* orthorhombic Sc₂MgCo₂ (space group #71): DFT (r2SCAN) cell volume per atom 17.0 Å³ per atom
* orthorhombic Sc₄P₃Se (space group #65): DFT (r2SCAN) cell volume per atom 19.1 Å³ per atom
* monoclinic NaY(IO₃)₄ (space group #9): r2SCAN+rVV10 cell volume per atom 14.8 Å³ per atom [lab value: volume = 15.15 Å³/atom (293 K, diffraction)]
* C18H20CuN2O10S2 (space group P-1): r2SCAN+rVV10 cell volume per atom 9.6 Å³ per atom
* orthorhombic YbNiIn₂ (space group #63): DFT (r2SCAN) cell volume per atom 20.7 Å³ per atom [lab value: volume = 21.08 Å³/atom (diffraction)]
* orthorhombic Ba₆Sr₅ (space group #71): DFT (r2SCAN) cell volume per atom 63.3 Å³ per atom
* triclinic C₁₄H₁₅BrClN₃O₃ (space group #2): r2SCAN+rVV10 cell volume per atom 9.9 Å³ per atom
* monoclinic Ti₃Nb₄Mo₂ (space group #12): DFT (r2SCAN) cell volume per atom 17.0 Å³ per atom
* hexagonal Mg₂RuSn (space group #194): DFT (r2SCAN) cell volume per atom 19.3 Å³ per atom
* tetragonal Sr₂RhZnN (space group #123): DFT (r2SCAN) cell volume per atom 22.0 Å³ per atom
* MnC5O5I (space group Cmcm): r2SCAN+U+rVV10 cell volume per atom 17.1 Å³ per atom [lab value: volume = 18.07 Å³/atom (150 K, diffraction)]
* cubic RbSi (space group #218): DFT (r2SCAN) cell volume per atom 35.1 Å³ per atom [lab value: volume = 34.66 Å³/atom (293 K, diffraction)]
* MgAg6Ga8 (space group R-3): DFT (r2SCAN) cell volume per atom 18.0 Å³ per atom
* trigonal Sc₆Mg₂Al (space group #164): DFT (r2SCAN) cell volume per atom 22.8 Å³ per atom
* tetragonal Ta₆MnFe (space group #139): DFT (r2SCAN) cell volume per atom 16.2 Å³ per atom
* tetragonal Y₄RuPt₃ (space group #123): DFT (r2SCAN) cell volume per atom 20.7 Å³ per atom
* rhombohedral Ba₂Pd₆BiAs (space group #166): DFT (r2SCAN) cell volume per atom 23.7 Å³ per atom
* monoclinic K₃Ce₂TiS₆ (space group #12): r2SCAN+rVV10 cell volume per atom 25.7 Å³ per atom
* cubic Ni₂PtSn (space group #225): DFT (r2SCAN) cell volume per atom 13.8 Å³ per atom
* orthorhombic Cu₂PtSn (space group #59): DFT (r2SCAN) cell volume per atom 14.8 Å³ per atom
* triclinic BaCrPuN₄ (space group #2): DFT (r2SCAN) cell volume per atom 16.2 Å³ per atom
* monoclinic RaU(PO₄)₂ (space group #15): r2SCAN+U cell volume per atom 13.7 Å³ per atom
* rhombohedral CsICl₂ (space group #166): r2SCAN+rVV10 cell volume per atom 51.2 Å³ per atom
* monoclinic C₇H₈CdN₄O₅S (space group #4): r2SCAN+rVV10 cell volume per atom 10.0 Å³ per atom
* tetragonal AgAu₂GeTe₄ (space group #121): r2SCAN+rVV10 cell volume per atom 30.0 Å³ per atom
* Au3GeSb2 (space group I4/mmm): DFT (r2SCAN) cell volume per atom 22.2 Å³ per atom
* tetragonal Sr₂MnRh₃Ge₄ (space group #115): DFT (r2SCAN) cell volume per atom 19.1 Å³ per atom
* monoclinic ScAlCl₆ (space group #5): r2SCAN+rVV10 cell volume per atom 23.9 Å³ per atom
* tetragonal Y₂MgGa₉ (space group #123): DFT (r2SCAN) cell volume per atom 18.7 Å³ per atom
* tetragonal UIr₂Ge₂ (space group #129): DFT (r2SCAN) cell volume per atom 17.9 Å³ per atom
* orthorhombic GaCr₄N₃ (space group #63): DFT (r2SCAN) cell volume per atom 10.3 Å³ per atom
* NaNi(CO3)2 (space group R-3): r2SCAN+U cell volume per atom 10.3 Å³ per atom